formula & symmetry & case & functional & result & experimental value \\
\hline
CeCuAl$_{3}$ & No. 42 & - & PBEsol+SOC & D(E) averaged from about 0.4 eV below to about 0.4 eV above E$_F$ 1.931 states/eV per atom; maximum spin magnetic moment on a single atom 0.465 Bohr magnetons; maximum absolute local orbital moment 0.528 Bohr magnetons & CeCuAl3 (I4mm): ordered moment 0.28 μB (for Ce, the largest in an amplitude-modulated structure, below 2.7 K, by neutron diffraction, on a single crystal) \\
delafossite CuGaO$_2$ & - & +1% biaxial strain in the (10-10) plane & TASK & computed E$_{gap}$ 1.70 eV & unstrained CuGaO2 (R-3m): band gap 2.55 eV (powder, optical absorption) \\
w-AsB & - & -0.5% biaxial strain in the (10-10) plane & PET-OMat-S (machine-learned potential) & V/N 13.9 A^3/atom & unstrained AsB (F-43m): volume 13.63 Å³/atom (diffraction) \\
rhombohedral Ga$_2$In$_2$N$_5$Sc & R3m & - & mBEEF & harmonic mean of the directional hole effective masses 0.465 m0 & - \\